Computed values

[HSE] CdInSbSe in R3m, (11-20) surface, 11.2 Å film: theoretical minimum direct band gap = 1.465 eV
[HISS] (100)-oriented Pb3 S2 Se1 surface in Immm, #71, film thickness 8.4 Å: theoretical minimum direct band gap = 2.169 eV
[PBEsol+D3] ZnSe in Pmmn, (010) surface, 18.4 Å film: theoretical minimum direct band gap = 1.398 eV; vs expt.: ZnSe (F-43m): band gap 2.7 eV (p-type)
[HSEsol] (11-20)-oriented O6 Ru2 Sr1 surface in P-31m, #162, film thickness 5.2 Å: theoretical minimum direct band gap = 0.911 eV; vs expt.: bulk O6 Ru2 Sr1 (P-31m): band gap 0.4 eV (single crystal, 10 K, Ru L3 RIXS)
[HSE06+D3(BJ)] Sb2S3 in P21/m, sheet, 3 layers: theoretical minimum direct band gap = 1.540 eV, m_h* (harmonic average over directions) = 0.206 m_e; vs expt.: bulk Sb2S3 (Pnma): smallest direct gap 1.72 eV (single crystal, direct, optical absorption)
[PBEsol+D3] In5P2As2Sb in Cm, (010) surface, 8.6 Å film: theoretical minimum direct band gap = 1.121 eV
[HSE] (010)-oriented As3 Ga1 In3 N1 surface in Cm, #8, film thickness 8.1 Å: theoretical minimum direct band gap = 1.368 eV
[HSEsol] GaAl3BAs5 in R3m, (11-20) surface, 7.8 Å film: theoretical minimum direct band gap = 1.699 eV
[HSE] (110)-oriented beta-BaZrF6 surface, film thickness 15.8 Å: theoretical minimum direct band gap = 8.556 eV
[HSEsol] (100)-oriented Al2 Ga1 In2 Sb5 surface in I-4m2, #119, film thickness 4.5 Å: theoretical minimum direct band gap = 1.435 eV
[HSE] (100)-oriented Br2 Cl4 Cs2 Te1 surface in I4/mmm, #139, film thickness 7.5 Å: theoretical minimum direct band gap = 3.570 eV
[r²SCAN] (100)-oriented Si1 Te4 Tl2 Zn1 surface in I-42m, #121, film thickness 8.3 Å: theoretical minimum direct band gap = 1.152 eV